Q: What does PBE+D3(BJ) give for P2S3 (P21/c)?
A: The volume is 22 Å³/atom.

Experimentally, YAlO3 (perovskite, Pnma) has a formation enthalpy of -1813.4 kJ/mol (298 K).
Q: What does PBE give for YAlO3 (R32) (remark: doubtful: it includes the strain energy of another functional's geometry)?
A: The energy of formation is -3.1 eV/atom.

Experimentally, CaF2 (Fm-3m) has a smallest direct gap of 12.1 eV (far-UV reflectance).
Q: What does PBE give for CaF2 (Fm-3m)?
A: The theoretical smallest direct gap is 7.694 eV.

Q: What does PBE give for HfZrTi2Se8 (Cmm2)?
A: The density is 5.532 g/cm³, the mean distance to the nearest neighbour is 2.522 Å, the lattice constant a is 8.982 Å, the lattice constant b is 8.985 Å, the lattice constant c is 7.419 Å and the mean distance from the Se site to its 3 nearest neighbours is 2.620 Å.

Task: estimate the PBEsol result for InGaAlSb3 (Cm) (Cm chemical order, 57% hetero-pairs).
Answer: volume 31 Å³/atom

Q: What does LDA give for chromium diselenide (CrSe2) (Pa-3)?
A: The net moment is 0.7 μB/atom.

Task: estimate the GFN1-xTB (tight binding) result for Ga3AlO6 (R3) (+2.4% uniaxial strain along [1-100], other dimensions held).
Answer: energy relative to the unstrained cell 3.910 meV/atom and uniaxial stress, positive in tension 4.794 GPa

Task: estimate the r2SCAN result for ordered W0.8Mo0.2C (Cm) (at a pressure of 20 GPa).
Answer: lattice constant a 7.488 Å, lattice constant b 2.867 Å, lattice constant c 9.759 Å, density 14.84 g/cm³, mean distance to the nearest neighbour 2.166 Å and shortest distance from C to its first shell of neighbours 2.161 Å

As measured, Pd2Si (P-62m) at ambient pressure has a density of 9.6 g/cm³.
Q: What does r2SCAN give for Pd2Si (Pnnm) (at 10 GPa)?
A: The lattice constant a is 4.196 Å, the lattice constant b is 7.247 Å, the lattice constant c is 2.774 Å, the density is 9.486 g/cm³, the mean distance to the nearest neighbour is 2.416 Å and the shortest distance from Si to its first shell of neighbours is 2.416 Å.

Q: What does r2SCAN give for Ba2Sr2Sn3Si5 (Cm) (-2% (001) biaxial strain)?
A: The longest distance from Ba to its first shell of neighbours is 3.433 Å and the strain normal to the (001) plane is 1.260 %.

Experimentally, HfO2 (monoclinic, P21/c) at ambient pressure has a smallest direct gap of 5.61 eV (powder, 300 K, diffuse reflectance).
Q: What does PBEsol give for cubic hafnium(IV) oxide (Fm-3m) (at a pressure of 6 GPa)?
A: The theoretical smallest direct gap is 3.743 eV.

Q: What does CHGNet 0.3.0 (machine-learned potential) give for Sr2ZrSnO6 (Amm2)?
A: The volume is 14 Å³/atom.

Task: estimate the revPBE result for ZrGe2SiO8 (Cmmm) (-0.8% (001) biaxial strain).
Answer: theoretical smallest direct gap 1.547 eV

Task: estimate the HSE06@PBE result for CdAg6Cl8 (Fm-3m).
Answer: theoretical band gap 2.5 eV

Q: What does GFN1-xTB (tight binding) give for HfSi5N8 (Pm)?
A: The lowest optical phonon at the zone centre (negative if imaginary) is 51.50 cm⁻¹.

When NaNbO3 (Pm-3m) is measured, the band gap is 3.29 eV (cubic perovskite).
Task: estimate the r2SCAN result for cubic sodium metaniobate.
Answer: theoretical band gap 2.1 eV

Q: What does RPBE give for Co3NiSi4 (R3)?
A: The density of states within about 0.2 eV of the Fermi level is 0.391 states/eV per atom.

Task: estimate the r²SCAN+rVV10 result for Sn2BiTaO6 (Pmm2).
Answer: theoretical band gap 1.9 eV

In the lab, unstrained HfSe2 (1T, P-3m1) shows a smallest direct gap of 2.02 eV (reflectivity).
Q: What does PBE0 give for 1T-hafnium(IV) selenide (-3% (0001) biaxial strain) (remark: doubtful: the step to a band edge, which was taken from another method's bands, may not hold here)?
A: The theoretical smallest direct gap is 2.371 eV.

Measurements on ZnS (F-43m) find a highest zone-centre phonon of 277.5 cm⁻¹ (16 K, Raman scattering).
Q: What does PET-OMat-S+D3(BJ) (machine-learned potential) give for 2H-zinc monosulfide (remark: without LO-TO splitting)?
A: The top optical phonon is 337 cm-1.

Task: estimate the PET-OMat-S (machine-learned potential) result for normal spinel manganese gallium oxide.
Answer: shear modulus (Hill average) 48.06 GPa, Young's modulus (Hill average) 130.8 GPa, Poisson's ratio (Hill average) 0.361, longitudinal speed of sound in a polycrystal 6.383 km/s, transverse speed of sound in a polycrystal 2.979 km/s and elastic Debye temperature 444.8 K

Task: estimate the rev-vdW-DF2 result for CrTaTe4 (P2/m) (-1% [010] uniaxial strain).
Answer: longest distance from Ta to its first shell of neighbours 2.798 Å and mean transverse strain 0.475 %

Q: What does PBE give for Sn3As4 (P63/m)?
A: The volume is 34 Å³/atom.

Task: estimate the r2SCAN result for HfTaGeO6 (Imm2) (at a pressure of 5 GPa).
Answer: density of states within about 0.2 eV of the Fermi level 0.092 states/eV per atom